Calculated properties

Calculations on Rb2Pb2O3 (space group I213) with G0W0 with spin-orbit coupling yield a theoretical band-gap energy of 2.6 eV.
With r²SCAN+rVV10, we obtain for InGa3N4 (space group Pmn21) a theoretical band-gap energy of 1.6 eV. In experiments on In0.25Ga0.75N (alloy, wurtzite, P63mc), the band gap is 2.71 eV (film, spectroscopic ellipsometry).
Calculations on ZrNi5B2 (space group Immm) with r²SCAN yield a theoretical band-gap energy of 0.0 eV.
With HSE, we obtain for CoTeO4 (space group P21/c) a theoretical band-gap energy of 2.1 eV. In experiments on it, the band gap is 2.42 eV (dirutile-type monoclinic, optical absorption spectroscopy).